DFT-PBE predicts that ordered Hf0.5Ti0.5O2 in P-4m2 has a theoretical energy gap of 2.37 eV. Experiment gives Hf0.5Ti0.5O2 (orthorhombic, Pbcn) an optical gap of 3.42 eV (film, annealed, indirect allowed transition, XPS Hf:Ti 0.38:0.62, optical absorption). DFT-r2SCAN gives C3Si5 in R3m a ΔHf of 0.21 eV/atom. PBE+D3(BJ) gives WS3 in P4/nmm (4.5 GPa) a relative volume variation of -12.11 %. DFT-PBEsol gives BaPbZr2O6 in I4mm an electron band mass of 0.58 m₀. DFT-PBEsol gives ordered Hf0.5Zr0.5VO4 in C222 a net magnetic moment μ of 0.16 Bohr magnetons per atom. AM05 gives Al3As2Sb in I-4m2 (under uniaxial strain of +1.5% in the [001] direction) a direction-averaged hole mass mh (harmonic mean) of 0.203 m₀, a strain energy of 1.119 meV/atom and a uniaxial normal stress (compression negative) of 0.987 GPa. DFT (LDA) gives ordered In0.8Al0.2As0.2Sb0.8 in R-3m a near-Fermi-level density of states (DOS, window half-width ≈ 0.2 eV) of 0.584 states/eV per atom. DFT-HSE06 gives Al3V3N8 in Pm a theoretical energy gap of 1.12 eV. DFT-PBEsol predicts that Pb3CdS4 in R-3m has a direction-averaged hole mass mh (harmonic mean) of 0.285 m₀. DFT-PBE gives B2 CoTi in Pm-3m a net magnetic moment μ of 0.44 Bohr magnetons per atom. DFT-PBE gives cubic perovskite BaZrO3 a theoretical smallest valence-to-conduction band gap at the same k-point of 3.397 eV. When it is measured, the smallest direct gap is 5.3 eV (cubic perovskite, Γ-Γ). DFT-PBEsol predicts that a sheet of GaGe2SbS5 (remark: doubtful) has an E_vac − E_CBM of 5.05 eV. r2SCAN+rVV10 predicts that SC16 GaAs has an average volume per atom of 20.8 Å3/atom. When GaAs (F-43m) is measured, the volume is 22.59 Å³/atom (diffraction). PBE+D4 predicts that alpha-NaS in P-62m (-2% uniaxial strain along [1-100]) has a direction-averaged hole mass mh (harmonic mean) of 1.053 m₀. DFT-PBEsol gives B2 PdAl in Pm-3m a near-Fermi-level density of states (DOS, window half-width ≈ 0.2 eV) of 0.321 states/eV per atom and a Fermi-surface average of vF of 9.762 10⁵ m/s. DFT-PBE gives Li6F5Br in P2/m an electron band mass of 0.72 m₀. LAK gives cassiterite (SnO2) ((001) biaxial strain, ε = +1.5%) an electron band mass of 0.21 m₀. In the lab, unstrained SnO2 (P42/mnm) shows an electron mass of 0.3 m_e (density-of-states). DFT-PBE gives ordered Si0.25Ge0.75 in P3m1 ((0001) biaxial strain, ε = +0.75%) (remark: doubtful: the gap is so narrow that the bands may be crossed or inverted) a theoretical smallest valence-to-conduction band gap at the same k-point of 0.056 eV. WC gives MgZnGeSb2 in P-6m2 (1 GPa) an average volume per atom of 25.9 Å3/atom. DFT-PBE predicts that La2MnCoSi2 in P-4m2 (-1% biaxial strain in the (001) plane) has an εzz (z normal to the (001) plane) of 1.556 %. DFT-PBEsol gives ordered BaHf0.5Zr0.5O3 in Fm-3m a lowest optical-branch frequency at the BZ center (negative for an imaginary mode) of 29.15 cm-1. DFT-r2SCAN predicts that beta-Zn2V2O7 (remark: doubtful) has a direction-averaged hole mass mh (harmonic mean) of 2.394 m₀. DFT-PBE gives Nb2TiMoO8 in Pmmm a net magnetic moment μ of 0.11 Bohr magnetons per atom. r2SCAN+rVV10 predicts that PbGe2C in P3m1 (at 2 GPa) has a theoretical energy gap of 0.00 eV. AM05 predicts that Cs4SeS4 in P-43m has an electron band mass of 2.48 m₀. MACE-MPA-0 (machine-learned potential) gives Sc2ZnGeO6 in P-6m2 (remark: without LO-TO splitting) a highest optical phonon frequency at Γ of 794 cm-1. MACE-MPA-0 (machine-learned potential) predicts that Nb3Mo3CuAl in R3 has a G_VRH of 85.61 GPa, an E_Hill of 222.4 GPa, an elastic stiffness constant C11 of 296.3 GPa, an elastic stiffness constant C12 of 123.2 GPa, an elastic stiffness constant C13 of 140.6 GPa and an elastic stiffness constant C33 of 260.7 GPa. DFT-r2SCAN gives V2AlC MAX phase in P6_3/mmc ((0001) biaxial strain, ε = -1%) a theoretical energy gap of 0.00 eV. As measured, unstrained V2AlC (MAX phase, P63/mmc) has a band gap of 0 eV (a metal, no gap). MACE-MPA-0+D3(BJ) (machine-learned potential) predicts that ordered MoS0.5SeTe0.5 in P3m1 ((0001) biaxial strain, ε = +1%) (remark: without LO-TO splitting) has a highest optical phonon frequency at Γ of 384 cm-1. DFT-PBE gives PbSiC2 in P3m1 (-0.5% biaxial strain in the (10-10) plane) (remark: without LO-TO splitting) a highest optical phonon frequency at Γ of 787 cm-1. GW (G0W0@PBE) predicts that ordered WS1.5Te0.5 in P3m1 has a theoretical smallest valence-to-conduction band gap at the same k-point of 1.419 eV. DFT-PBEsol gives fluorite TiO2 (remark: doubtful) a lowest optical-branch frequency at the BZ center (negative for an imaginary mode) of 82.19 cm-1.